crystal, space group, case, method, volume [Å^3/atom], expt.
RbICl₂ (rubidium dichloroiodate), P6₃/mmc, -, r²SCAN+D3(BJ), 45.6, -
ZrHf₂CN₂, I4/mmm, -, DFT-r2SCAN, 12.1, -
Y2Pt2Ag, Immm, -, DFT-PBEsol, 20.7, -
PtCu₃, R3̄m, -, PET-OMat-S (machine-learned potential), 13.1, -
wolframite-type magnesium molybdate, -, under 4 GPa, BLYP, 11.3, "MgMoO4 (C2/m) at ambient pressure: volume 13.23 Å³/atom (293 K, diffraction)"
LuFCl₂, C2/c, -, DFT-PBEsol, 19.1, -
Ru7Al, Fmm2, -, DFT (LDA), 13.1, -
Ag₂Ca, Imma, "(010) biaxial strain, ε = -3%", DFT-PBEsol, 21.6, unstrained Ag2Ca (Imma): volume 23.05 Å³/atom (diffraction)
SnZnTe₂, R3̄m, -, r²SCAN+rVV10, 27.1, -
Cs₂TeBr₃Cl₃, Cm, -, DFT-HSE06, 37.1, -
AlCdCuS₃, Cm, "(001) biaxial strain, ε = +1%", optB88-vdW, 21.5, -
LiSiNO, R3m, -, DFT (LDA), 9.4, -